compound	space group	case	method	remark	cell volume per atom [Å3/atom]	expt.
RhBa$_{3}$O$_{6}$	C2/m	-	HSE06	not the ground state	16.5	-
Pb4Se2STe	Cmmm	-	r2SCAN-L	-	30.2	-
Be2SnSiP4	I-4	-	PET-OMAD-S (machine-learned potential)	-	18.0	-
ScCu2GaO4	P-3m1	at 8 GPa	r²SCAN	-	11.3	-
Mo$_{2}$CrV$_{2}$	I4mm	-	PBEsol	-	13.5	-
wolframite-type MgMoO4	P2/c	at 4 GPa	HSE06	-	10.6	MgMoO4 (C2/m) at ambient pressure: volume 13.23 Å³/atom (293 K, diffraction)
KTe	Pbam	-1.6% biaxial strain in the (001) plane	PBEsol	-	33.3	unstrained KTe (P63/mmc): volume 42.70 Å³/atom (diffraction)
ordered Hg$_{0.4}$Zn$_{0.6}$S	R3m	-	PBEsol	-	21.5	-
CuBa$_{4}$LiC$_{2}$O$_{10}$	I$\bar{4}$2m	-0.75% [100] uniaxial strain	PBEsol	-	13.7	-
ordered Mg$_{0.125}$Cd$_{0.875}$Te	P3m1	-	PET-OMat-S (machine-learned potential)	-	36.1	-
HfAg5	P4/mmm	+1% biaxial strain in the (001) plane	HSE06	-	18.5	-
CsCl-type RuV	-	biaxial ε$_{∥}$ = -2%, (111) plane	r²SCAN	-	13.1	unstrained RuV (Pm-3m): volume 13.50 Å³/atom (diffraction)
HgLiRbTe$_{2}$	I$\bar{4}$m2	-	SCAN	-	31.9	-
Hf$_{3}$B$_{4}$	Immm	-	r²SCAN	-	11.6	-
PbSnRh$_{10}$	C2/m	-	r²SCAN	-	14.9	-
InBaBO$_{3}$F$_{2}$	P6$_{3}$/m	-	PBEsol	-	13.1	-
BiAsSe	C2/m	under an applied pressure of 1 GPa	rVV10	-	28.3	-
ordered Cd$_{0.5}$Mg$_{0.5}$S$_{0.5}$Se$_{0.5}$	R3m	-	r2SCAN+SOC	-	25.7	-
ZrS$_{2}$Br$_{2}$	C2/m	biaxial ε$_{∥}$ = +1%, (001) plane	BEEF-vdW	-	29.4	-
PtZn$_{3}$Ti$_{8}$	C2/m	-	r²SCAN	-	16.0	-
CuCd2InSe4	Cm	-	SevenNet-0 (machine-learned potential)	-	27.7	-
AlBP$_{2}$	P$\bar{4}$m2	under an applied pressure of 4 GPa	r²SCAN	-	15.3	-
MnFeZn4	P4/mmm	+0.8% uniaxial strain along [100]	PBEsol	-	12.8	-
SnHf$_{2}$N MAX phase	-	-	TM	-	16.3	-